DFT results

PBE predicts that a (1 0 0)-oriented surface of MoCoNiCu [#119] (7.2 Å thick film) has a mean density of states in a window of roughly ±0.2 eV centred on E_F of 1.042 states/eV per atom.

HSE06@PBE predicts that vacancy-ordered double perovskite rubidium hexachlorostannate [#225] has a calculated largest energy gap near the Fermi level of 3.897 eV and a calculated energy gap between occupied and unoccupied states of 3.897 eV. Experiment gives Rb2SnCl6 (Fm-3m) an optical gap of 4.42 eV (powder, diffuse reflectance).

HSEsol gives YScIn2N4 [#166] a calculated E_g (direct) of 3.040 eV.

LDA predicts that the neutral carbon vacancy (site 2 of 4) in TaSi3C4 [#156] (calculated in a cell of 32 atoms) has a mean density of states in a window of roughly ±0.4 eV centred on E_F of 0.304 states/eV per atom.